Calculations on Rb31Ga(BF4)2Br24Cl6 (R3m) with DFT-HSE06 yield a theoretical energy gap of 4.92 eV. With DD-r2SCANH with spin-orbit coupling, we obtain for ordered Hg$_{0.25}$Zn$_{0.75}$Te (Pmn2$_1$) a theoretical energy gap of 1.54 eV. Calculations on Na$_4$Mg$_2$Al$_{20}$O$_{33}$F$_2$ (R$\bar{3}$m) with DFT-r2SCAN yield a theoretical energy gap of 4.19 eV. With G0W0 with spin-orbit coupling, we obtain for CsRhTe2 (R-3m) a theoretical energy gap of 1.13 eV. With DFT-HSE06, we obtain for La$_2$ZnO$_4$ (P4$_2$/ncm) a theoretical energy gap of 3.13 eV. With r2SCAN+rVV10, we obtain for rubidium carbonate (P2$_1$/c) a theoretical energy gap of 4.29 eV. With r2SCAN+rVV10, we obtain for NaNbMo$_3$Se$_6$S$_2$ (P6$_3$/mmc) a theoretical energy gap of 1.31 eV. With DFT-HSE06, we obtain for CsKO (P213) a theoretical energy gap of 2.64 eV. With DFT-HSE06, we obtain for Cs2HfO2(O2) (Cmcm) a theoretical energy gap of 4.91 eV. Calculations on Na2LiY2B3N6 (Pn-3m) with DD-r2SCANH with spin-orbit coupling yield a theoretical energy gap of 4.10 eV. With DFT-HSE06, we obtain for Ag$_{12}$TcAs$_3$Se$_{16}$ (Cm) a theoretical energy gap of 0.88 eV. With DFT-HSE06, we obtain for Tl$_4$In$_3$AlS$_8$ (P6$_3$/mmc) a theoretical energy gap of 0.85 eV. Calculations on Y$_4$Sc$_3$S$_8$ (R$\bar{3}$m) with DFT-r2SCAN yield a theoretical energy gap of 0.00 eV. With DFT-HSE06, we obtain for LaGaTe2 (R-3m) a theoretical energy gap of 0.88 eV. With DFT-HSE06, we obtain for La$_7$BiO$_{12}$ (R$\bar{3}$) a theoretical energy gap of 4.00 eV. With DFT-HSE06, we obtain for SbS$_2$ (C2/m) a theoretical energy gap of 1.75 eV. Calculations on MgZnBe$_2$Te$_4$ (P2/m) with DFT-HSE06 yield a theoretical energy gap of 1.56 eV. Calculations on Li$_2$Ga$_2$SiTe$_2$S$_4$ (I$\bar{4}$2d) with DFT-HSE06 yield a theoretical energy gap of 3.41 eV. Calculations on CoRhGe2 (Pmc21) with DFT-r2SCAN yield a theoretical energy gap of 0.00 eV. Calculations on beta-SO3 (P21/c) with DFT-HSE06 yield a theoretical energy gap of 7.53 eV. In experiments on Li2CdSiS4 (Pmn21), the band gap is 3.76 eV. With DFT-HSE06, we obtain for Li2CdSiS4 (Pmn21) a theoretical energy gap of 3.87 eV. With DFT-r2SCAN, we obtain for MgInSbTe (Pmn2$_1$) a theoretical energy gap of 1.19 eV. Experimentally, Ga0.75Al0.25N (alloy, P63mc) has a band gap of 3.95 eV (film, 106 nm, 300 K, spectroscopic ellipsometry). Calculations on ordered Ga$_{0.75}$Al$_{0.25}$N (Cm) with DFT-HSE06 yield a theoretical energy gap of 3.71 eV. With DFT-r2SCAN, we obtain for Ni$_{26}$Pt$_4$Au$_2$GaGe$_{30}$B (Pm) a theoretical energy gap of 0.00 eV. With DFT-HSE06, we obtain for La$_2$Gd$_2$Si$_2$O$_7$S$_3$ (I4$_1$/amd) a theoretical energy gap of 3.67 eV. Calculations on SrSn$_2$As$_2$ (R$\bar{3}$m) with rev-vdW-DF2 yield a theoretical energy gap of 0.00 eV. With GW (G0W0@r2SCAN), we obtain for K4Be3O5 (C2/c) a theoretical energy gap of 6.22 eV. With DFT-HSE06, we obtain for Zr$_2$SnO$_5$ (P2$_1$) a theoretical energy gap of 2.72 eV. With r2SCAN+rVV10, we obtain for HgCd$_5$Te$_6$ (P31m) a theoretical energy gap of 0.91 eV. With r2SCANh, we obtain for Zn12TlSn12As6P17 (P1) a theoretical energy gap of 0.70 eV. Experimentally, GaTe (layered, C2/m) has a band gap of 1.8 eV (0 K). With G0W0 with spin-orbit coupling, we obtain for gallium telluride (R$\bar{3}$m) a theoretical energy gap of 1.01 eV. Calculations on AgIn$_8$GaAl$_6$O$_{24}$ (P$\bar{6}$m2) with r2SCANh yield a theoretical energy gap of 1.64 eV.